β-Ba(OH)2
functional: DFT-HSE06
theoretical Eg^dir: 6.44 eV

gamma-Sr2GeSe4
functional: DFT-HSE06
theoretical Eg^dir: 2.75 eV
expt.: band gap = 2.0 eV (optical)

CdAl4As4S (R3m)
functional: DFT-HSE06
theoretical Eg^dir: 2.38 eV
theoretical fundamental gap including spin–orbit effects: 2.16 eV

Sc2GeS4 (Pnma)
functional: DFT-HSE06
theoretical Eg^dir: 1.99 eV
theoretical fundamental gap including spin–orbit effects: 1.87 eV
crystal density: 3.29 g/cm^3
decomposition energy ΔEd (compound minus competing phases): 82 meV per atom

tetragonal EuCuTeF (P4/nmm)
functional: DFT-HSE06
theoretical Eg^dir: 2.24 eV

monoclinic ordered In0.5Ga0.5AlO3 (C2/c)
functional: DFT-r2SCAN
theoretical Eg^dir: 2.48 eV

monoclinic Ag3SbSe2S2 (C2)
functional: DFT-HSE06
theoretical Eg^dir: 0.97 eV
crystal density: 5.28 g/cm^3
decomposition energy ΔEd (compound minus competing phases): 7 meV per atom

orthorhombic HgCd2S3 (Cmc21)
functional: DFT-HSE06
theoretical Eg^dir: 1.61 eV

monoclinic Ba2Pb3O8 (C2/m)
functional: DFT-HSE06
theoretical Eg^dir: 2.71 eV

tetragonal CdSb2 (I4122)
functional: DFT-HSE06
theoretical Eg^dir: 0.75 eV

trigonal La3Ga3Al2SnO14 (P321)
functional: r2SCANh
theoretical Eg^dir: 5.52 eV
crystal density: 5.66 g/cm^3
decomposition energy ΔEd (compound minus competing phases): 17 meV per atom

tetragonal ZnBeS2 (I-42d)
functional: DFT-HSE06
theoretical Eg^dir: 4.14 eV
crystal density: 3.41 g/cm^3
decomposition energy ΔEd (compound minus competing phases): 18 meV per atom

monoclinic Cu2HgIn2S5 (Cm)
functional: DFT-HSE06
theoretical Eg^dir: 0.80 eV
crystal density: 5.32 g/cm^3
decomposition energy ΔEd (compound minus competing phases): 10 meV per atom

orthorhombic perovskite NdScO3
functional: DFT-HSE06
remark: 4f levels left out
theoretical Eg^dir: 6.15 eV
expt.: NdScO3 (Pnma): band gap = 5.52 eV (film, ellipsometry)

tetragonal Tl2HgSnTe4 (I-42m)
functional: DFT-HSE06
theoretical Eg^dir: 1.01 eV

monoclinic AgZnInSe3 (Cm)
functional: DFT-HSE06
theoretical Eg^dir: 0.92 eV
theoretical fundamental gap including spin–orbit effects: 0.90 eV